r2SCAN predicts that wurtz-stannite CdCu2SiS4 has an optical permittivity ε_opt of 6.76. r2SCAN predicts that Pb17Hg24Se11 (Amm2, #38) has a heat of formation of -0.26 eV atom⁻¹. r²SCAN+rVV10 predicts that La2Re2I (P63/mmc) has a ρ of 9.05 g/cc, an E_hull (compound itself excluded from the hull) of -55 meV per atom, an energy of cohesion of 5.75 eV atom⁻¹ and a DOS at EF of 0.66 per eV per atom. In the lab, RbBr3 (Pnma) shows a formation enthalpy of -100 kcal/mol (298 K). r2SCAN predicts that RbBr3 (Pnma, #62) has a heat of formation of -1.06 eV atom⁻¹. r2SCAN predicts that Sr8H8I5Br3 (Pm) has a heat of formation of -1.45 eV atom⁻¹. DD-r²SCANH with spin-orbit coupling predicts that ordered Ga0.2Al0.8SbO4 (Cmmm, #65) has a calculated VBM–CBM gap of 5.00 eV. r²SCAN+rVV10 predicts that TiCoKO4 (Pma2, #28) has a calculated VBM–CBM gap of 1.74 eV. r²SCAN+rVV10 predicts that Zn5PbP2Br6 (Pm, #6) has a calculated VBM–CBM gap of 2.13 eV. r2SCAN predicts that VKO3 (Pbcm, #57) (remark: without LO-TO splitting) has a highest Γ-point phonon frequency of 1001 cm⁻¹. r²SCAN+rVV10 predicts that Li3O2H2I (Pmmn, #59) has a ρ of 2.64 g/cc, an E_hull (compound itself excluded from the hull) of 20 meV per atom and an energy of cohesion of 3.68 eV atom⁻¹. r2SCAN gives ZnSi2C4 (R-3m) a ρ of 2.02 g/cc, an E_hull (compound itself excluded from the hull) of 960 meV per atom and an energy of cohesion of 5.11 eV atom⁻¹. r²SCAN+rVV10 predicts that CdBiO2I (Cmc21, #36) has an εs of 12.0. HSE06 predicts that ThCr2Si2-type Zn2BaP2 has a net magnetization of 0.00 μB/atom. r2SCAN predicts that AgRa2TlTe4 (I-42m, #121) has a calculated minimum direct band gap of 0.80 eV. r²SCAN+rVV10 predicts that CrAsS (Pmn21, #31) has a mean atomic volume of 17.7 Å^3/atom. In experiments on BiYBa2O6 (Fm-3m), the volume is 15.73 Å³/atom (diffraction). r2SCAN gives BiYBa2O6 (R-3, #148) a mean atomic volume of 15.9 Å^3/atom.